hexagonal Na<sub>2</sub>Hg<sub>2</sub>GeSn [P-6m2] was studied in PBEsol, where its mean atomic volume equals 23.2 Å^3/atom. NaInHfF6 [P312] (+1% biaxial strain in the (10-10) plane) was studied in HSE06, where its mean atomic volume equals 19.4 Å^3/atom. Zr2VNiGe2 [P-4m2] was studied in PBEsol, where its mean atomic volume equals 16.1 Å^3/atom. Within PET-OMAD-S (machine-learned potential), tetragonal MgCu<sub>2</sub>PbSe<sub>4</sub> [I-4] is found to have a mean atomic volume of 24.3 Å^3/atom. Within PBEsol, hexagonal AgCuIn<sub>2</sub> [P-6m2] is found to have a mean atomic volume of 18.7 Å^3/atom. In3AlAs4 [Pm] (P1 order with 42% unlike pairs) was studied in r2SCAN, where its mean atomic volume equals 27.0 Å^3/atom. Within PBEsol, tetragonal LaYIn<sub>2</sub>O<sub>6</sub> [P4/mmm] is found to have a mean atomic volume of 13.8 Å^3/atom. Within TPSS, cubic Ti<sub>3</sub>GaC [Pm-3m] is found to have a mean atomic volume of 14.2 Å^3/atom. Within HSE06, trigonal dititanium carbide (Ti<sub>2</sub>C) [P-3m1] is found to have a mean atomic volume of 13.1 Å^3/atom. Within EAM (force field), Cr3Si-type Mo<sub>3</sub>Al is found to have a mean atomic volume of 16.5 Å^3/atom. Within HSE06+D3(BJ), orthorhombic GeSeTe [Immm] (under 3 GPa pressure) is found to have a mean atomic volume of 26.5 Å^3/atom. Within HSE06, LaPdSb2 [P4/nmm] is found to have a mean atomic volume of 25.7 Å^3/atom. cubic oxygen difluoride (OF<sub>2</sub>) [Fm-3m] was studied in r²SCAN+D3(BJ) (remark: doubtful), where its mean atomic volume equals 9.6 Å^3/atom. Within r2SCAN, hexagonal Sc<sub>3</sub>O [P6<sub>3</sub>22] (biaxially strained by +0.5% in the (0001) plane) is found to have a mean atomic volume of 18.1 Å^3/atom. Within HSE03, cubic Hf<sub>4</sub>GaO<sub>8</sub> [F-43m] (biaxially strained by -0.5% in the (001) plane) is found to have a mean atomic volume of 15.1 Å^3/atom. Within r²SCAN+D3(BJ), trigonal Cd<sub>2</sub>Al<sub>2</sub>Te<sub>4</sub>Se [P-3m1] is found to have a mean atomic volume of 29.5 Å^3/atom. rhombohedral K<sub>5</sub>CuP<sub>2</sub> [R-3m] was studied in PBEsol, where its mean atomic volume equals 28.3 Å^3/atom. Within r2SCAN, CeCu2BiO2Se2 [P4mm, #99] is found to have a mean atomic volume of 17.5 Å^3/atom. Within r2SCAN, tetragonal SrLaVO<sub>4</sub> [I4mm] is found to have a mean atomic volume of 13.4 Å^3/atom. trigonal lanthanum lutetium oxide (LaLuO<sub>3</sub>) [P3m1] was studied in PBEsol, where its mean atomic volume equals 14.3 Å^3/atom. Al2Se5 [C2/m] was studied in r²SCAN+rVV10, where its mean atomic volume equals 25.0 Å^3/atom. Within MACE-MPA-0 (machine-learned potential), tetragonal ZrNi<sub>2</sub>Si<sub>2</sub> [I4/mmm] (biaxially strained by -1% in the (100) plane) is found to have a mean atomic volume of 13.6 Å^3/atom. Experiment gives unstrained ZrNi2Si2 (I4/mmm) a volume of 13.61 Å³/atom (diffraction). Within PET-OMat-S+D3(BJ) (machine-learned potential), triclinic C<sub>6</sub>H<sub>6</sub>In<sub>2</sub>F<sub>2</sub>O<sub>4</sub> [P-1] (under 1 GPa pressure) is found to have a mean atomic volume of 10.5 Å^3/atom. Within vdW-DF2, monoclinic Pb<sub>3</sub>Sn<sub>2</sub>HgS<sub>6</sub> [C2/m] is found to have a mean atomic volume of 28.5 Å^3/atom.